Computed values

MgCuO2 [No. 156] by MACE-MPA-0 (machine-learned potential) -> bulk modulus K 124 GPa
ε-ZrH2 by DFT-PBE -> bulk modulus K 132 GPa [expt.: bulk modulus 119 GPa (body-centred tetragonal, powder, synchrotron X-ray diffraction in diamond anvil cell)]
InBN2 [No. 160] by optB88-vdW (remark: doubtful: it includes the strain energy of another functional's geometry) -> formation energy from the elements -0.1 eV per atom
MnNiCl2I2 [No. 8], +2.4% uniaxial strain along [001] by DFT (LDA) -> maximum local spin moment 4.368 μB, energy difference ΔE with respect to the unstrained lattice 2.500 meV per atom, applied uniaxial stress (σ > 0 for tension) 1.457 GPa
MgS2 [R-3m], +4.5% shear strain between [0001] and [1-100] by DFT-PBEsol -> energy difference ΔE with respect to the unstrained lattice 3.120 meV per atom, shear stress τ 1.096 GPa
ZrSnS4, atomically thin sheet by DFT-PBEsol -> min. optical phonon freq. at Γ (imag. as negative) 27.93 cm⁻¹
PbZnSSe [No. 156] by DFT-r2SCAN -> average electron effective mass 0.72 m_e
BaPbSn2O6 [P4/mmm] by MACE-MPA-0 (machine-learned potential) -> G_Hill 79.00 GPa, Young's modulus E in the Hill approximation 198.8 GPa, c11 241.8 GPa, c12 85.84 GPa, c13 82.46 GPa, c33 248.3 GPa